crystal; space group; case; observed; functional; remark; computed bandgap energy [eV]
SnO; P213; -; SnO (P4/nmm): band gap = 0.7 eV; DFT-LDA; -; 1.99
Mg2ZnI6; C2/m; -; -; HSE06+D3; -; 3.37
ZnTe; P63mc; at 2 GPa; ZnTe (F-43m) at ambient pressure: band gap = 2.39 eV (2 K); hybrid DFT (HSE06); -; 2.37
Fr2NaInF6; Fm-3m; -; -; RS-DDH+SOC; -; 8.87
NiCu2Zn3; P4/mmm; -; -; r2SCAN+SOC; -; 0.00
ordered PtTe0.5S1.5; P-3m1; -; -; HSE06+D3(BJ); doubtful: it relaxed to a cell whose proportions differ from the given one's by over 8%; 0.00
Y3C2; C2/m; -; -; DFT (PBEsol); -; 0.00
h-BN-type MgO; -; -; MgO (rock salt, Fm-3m): band gap = 7.83 eV; DD-r2SCANH; -; 6.91
HP1-SiS2; P21/c; -; -; HSE06+D3; -; 4.32
GdLuCo2Si2; Imma; -; -; hybrid DFT (HSE06); -; 0.00
Sc3GaAl2N6; P3m1; on the lattice of In3GaAl2N6; -; evGW@r2SCAN; -; 4.54
Cs2GeF2Cl4; I4/mmm; +2% biaxial strain in the (001) plane; -; DFT (PBEsol); -; 3.16
Cu2Sb-type MnAlGe; P4/nmm; -2% uniaxial strain along [001]; unstrained MnAlGe (P4/nmm): band gap = 0 eV (metallic, no gap); PBEsol+SOC; -; 0.00
Hf2TiTe6; P-3m1; -; -; HSE12s+SOC; -; 0.00
ScCd2BiO6; R3; on the lattice of ScZn2BiO6; -; DD-RSH-CAM; -; 4.47
RhPt3; Pmmm; -; -; DFT-LDA; -; 0.00
Y6WO12; R-3; +3% biaxial strain in the (11-20) plane; -; hybrid DFT (HSE06); -; 4.64
MgCdZnTeSe2; C2; -; -; RS-DDH; -; 2.25
Ca4ZnSe5; I-4m2; -; -; r2SCAN+rVV10; -; 2.40
GaNbO4; F-43m; +0.75% uniaxial strain along [110]; -; hybrid DFT (HSE06); -; 6.56
Eu2Mg4AgAu; Amm2; -; -; PBEsol+U; -; 0.00
CdSc2O4; P-42m; -; -; hybrid DFT (HSE06); -; 4.22
FeTaO4; I-4m2; -1.2% biaxial strain in the (001) plane; -; hybrid DFT (HSE06); -; 3.49
LuSbBr6; C2; -; -; MS-B86bl; -; 3.31
ordered SrSe0.8Te0.2; Immm; -; -; hybrid DFT (HSE06); -; 2.78
Ga2SnS; I-42d; -; -; HSEsol+SOC; -; 0.88
ZrPd2O6; P-31m; -0.5% uniaxial strain along [1-100]; -; HLE17; -; 1.26
LaAg4In; F-43m; -; -; DFT (r2SCAN); -; 0.28
Ruddlesden-Popper Rb2CdCl4; -; -; -; hybrid DFT (HSE06); -; 4.56
ZnTeO4; P2/c; +1.2% biaxial strain in the (010) plane; -; DD-PBE0+SOC; -; 3.41
zincblende ZnO; -; -; band gap = 3.27 eV (zinc blende); hybrid DFT (HSE06); -; 2.39
IrRhPt10; I4/mmm; +1.5% biaxial strain in the (001) plane; -; hybrid DFT (HSE06); -; 0.00